Compound  Space group  Theory  Mean atomic volume [Å³ per atom]  observed
rock-salt LaO  Fm-3m  DFT (r2SCAN)  17  -
ErNbN2  P63/mmc  r2SCAN+rVV10  12  -
orthorhombic Fe1 K2 O4  Pnma, #62  r2SCAN+U  16  -
monoclinic Be1 Ca2 N2  C2/m, #12  DFT (r2SCAN)  14  -
Ruddlesden–Popper Sr<sub>3</sub>Ti<sub>2</sub>O<sub>7</sub>  I4/mmm, #139  r2SCAN+rVV10  13  volume = 12.92 Å³/atom (diffraction)
anti-Ruddlesden-Popper Ba4Sb2O  I4/mmm  r2SCAN+rVV10  36  volume = 33.55 Å³/atom (diffraction)
rhombohedral S2 Sc3  R-3m, #166  DFT (r2SCAN)  20  -
cubic N1 Ti3 Zn2  P4<sub>1</sub>32, #213  DFT (PBEsol)  13  -